{"formula": "TaCo2Al", "sg": "Fm-3m", "case": "Pb substituting for Al, 1 in 8", "xc": "PBEsol", "cell length a [Å]": 5.928, "average of the 8 shortest interatomic distances from the doping site [Å]": 2.651, "change in cell volume per atom [%]": 2.011}
{"formula": "rhombohedral Cr3Nb2Si", "sg": "R-3m", "xc": "r²SCAN", "electronic density of states near the Fermi level (within about 0.4 eV) [states/eV per atom]": 0.581}
{"formula": "fluorite-type FeSi2", "case": "(110) face, 5.7 Å thick film", "xc": "r²SCAN+rVV10", "electron work function [eV]": 4.9, "observed": "FeSi2 (Cmce): work function 4.7 eV (film, ultraviolet photoelectron spectroscopy)"}
{"formula": "stannite-type SnCdCu2Te4", "case": "Zn replacing Cd, 1 out of 4", "xc": "SCAN+rVV10", "remark": "doubtful: it includes the strain energy of another functional's geometry", "energy of substitution [eV]": 0.0}
{"formula": "monoclinic AlBiTe3", "sg": "P2_1/m", "case": "(001) face, 21.4 Å thick film", "xc": "HISS+SOC", "computed electronic band gap [eV]": 0.2}
{"formula": "monoclinic NbTaAsP", "sg": "Pc", "case": "neutral Nb-on-Ta antisite defect (site 2 of 2), 32-atom supercell, referenced to the pure elements", "xc": "PET-OMAD-S+D3(BJ) (machine-learned potential)", "formation enthalpy [eV]": -0.2}
{"formula": "tetragonal Ga2Pt2Ca", "sg": "P4/nmm", "case": "(100) face, 4.1 Å thick film", "xc": "HISS+SOC", "computed electronic band gap [eV]": 0.0}
{"formula": "monoclinic Zn3Cd3S2Se4", "sg": "Cm", "case": "Br replacing S (site 2 of 2), 1 out of 6", "xc": "HSE06", "computed widest band gap in the vicinity of the Fermi level [eV]": 1.825, "computed electronic gap between occupied and empty levels [eV]": 0.000}
{"formula": "Al2O3", "sg": "C2/c", "case": "(010) surface, 5.7 Å film", "xc": "HSE06", "average nearest-neighbor distance [Å]": 1.749, "vertical distance between the film's topmost and bottommost nuclei [Å]": 4.456, "smallest interatomic separation [Å]": 1.699}
{"formula": "Cs2NaTiBr6", "sg": "Fm-3m", "case": "(110) surface, 15.4 Å film", "xc": "LDA", "magnetic moment [μB/atom]": 0.1}
{"formula": "tetragonal Sn2YMg", "sg": "I-42m", "case": "neutral vacancy on the Sn sublattice (10-fold site), 32-atom supercell, referenced to the pure elements", "xc": "PET-OMAD-S (machine-learned potential)", "formation enthalpy [eV]": 1.9}
{"formula": "trigonal Al3CuPt", "sg": "P3m1", "case": "(11-20) face, 6.3 Å thick film", "xc": "r²SCAN", "E_surf [J m-2]": 1.4}
{"formula": "Ca5Ir3S4O8", "sg": "Amm2", "xc": "PBEsol", "spin polarization around the Fermi energy [%]": -1.92, "highest Gamma-point phonon wavenumber of the calculated cell [cm^-1]": 577.2, "ΔH_mix relative to Ca5Ir3O12 (P-62m) and Ca5Ir3S12 (P-62m) [meV atom⁻¹]": 152.2}
{"formula": "rhombohedral CuLi4Br5", "sg": "R3m", "case": "Se replacing Br (site 3 of 5), 1 out of 15", "xc": "MACE-MPA-0+D3(BJ) (machine-learned potential)", "energy of substitution [eV]": 0.9}
{"formula": "In2Al5P2As5", "sg": "R3m", "xc": "r²SCAN", "enthalpy of formation [eV/atom]": -0.6}
{"formula": "monoclinic B6P5Sb", "sg": "Cm", "xc": "r²SCAN", "computed widest band gap in the vicinity of the Fermi level [eV]": 0.679, "computed electronic gap between occupied and empty levels [eV]": 0.679}
{"formula": "Fe6Co", "case": "(11-20) film, about 10 Å thick ({321} on the underlying cubic axes), with Mn for the outermost Fe", "xc": "PBEsol", "computed electronic band gap [eV]": 0.0}
{"formula": "trigonal PbAgCsF6", "sg": "P312", "xc": "PBEsol", "G_VRH [GPa]": 5.71, "VRH-averaged elastic modulus E [GPa]": 15.64, "C11 [GPa]": 34.41, "C12 [GPa]": 25.89}
{"formula": "CsNaTiO3", "sg": "Cmcm", "case": "Se substituting for O (6-fold site), 1 in 24", "xc": "PBEsol", "energy of substitution [eV]": 3.4}
{"formula": "Mg5Pt2", "sg": "C2/c", "xc": "SevenNet-l3i5 (machine-learned potential)", "bulk modulus K [GPa]": 56}
{"formula": "orthorhombic Ba2SiS4", "sg": "Ama2", "xc": "HSE06", "remark": "doubtful: it includes the strain energy of another functional's geometry", "enthalpy of formation [eV/atom]": -1.7}
{"formula": "Bi2Sb2S3Te3", "case": "Pb replacing Bi in a sheet, 1 out of 4", "xc": "r²SCAN", "remark": "doubtful", "energy of substitution [eV]": -0.1}
{"formula": "monoclinic Hg6Mg2SeSTe6", "sg": "Pm", "xc": "PBEsol", "atomic volume [Å3/atom]": 32}
{"formula": "HfNi6Si6", "sg": "P6/mmm", "xc": "r²SCAN", "electronic density of states near the Fermi level (within about 0.4 eV) [states/eV per atom]": 0.507}
{"formula": "orthorhombic RbH2OF", "sg": "Pnma", "case": "(010) face, 4.1 Å thick film", "xc": "HISS", "remark": "doubtful: the cells may differ in a second way, such as a distortion that only some of them made, so their differences needn't come from the stated change", "conduction band minimum below the vacuum level [eV]": 0.7}
{"formula": "ZnMo2", "case": "slab cut parallel to the (10-10) plane, ~12 Å thick ({211} of the parent cubic lattice), outermost Mo replaced by Nb", "xc": "MGGAC", "magnetic moment [μB/atom]": 0.1}
{"formula": "monoclinic RuO2", "sg": "C2/m", "case": "(100) face, 13.8 Å thick film", "xc": "r²SCAN", "electronic density of states near the Fermi level (within about 0.2 eV) [states/eV per atom]": 0.556}
{"formula": "hexagonal Ni6ZrSi4", "sg": "P-6m2", "case": "Sn replacing Si (6-fold site), 1 out of 12", "xc": "LDA", "electronic density of states near the Fermi level (within about 0.4 eV) [states/eV per atom]": 0.515}
{"formula": "triclinic Ag2BaGeSSe3", "sg": "P1", "case": "neutral vacancy on the Se sublattice (site 1 of 3), 32-atom supercell, referenced to the pure elements", "xc": "r²SCAN", "formation enthalpy [eV]": 1.9}
{"formula": "SiGe5O12", "sg": "Cm", "xc": "HSE06", "computed electronic band gap [eV]": 5.5}
{"formula": "monoclinic MnIr2Te6", "sg": "C2/m", "xc": "PET-OMat-S (machine-learned potential)", "G_VRH [GPa]": 44.29, "VRH-averaged elastic modulus E [GPa]": 113.6, "Voigt-Reuss-Hill Poisson ratio ν_VRH": 0.283, "isotropic aggregate VP [km/s]": 3.955, "polycrystalline shear wave velocity [km/s]": 2.176, "Debye temperature from elastic constants [K]": 251.2}
{"formula": "orthorhombic CuNi", "sg": "Pnma", "case": "(100) face, 7.0 Å thick film", "xc": "HSEsol", "remark": "doubtful", "electron work function [eV]": 4.4}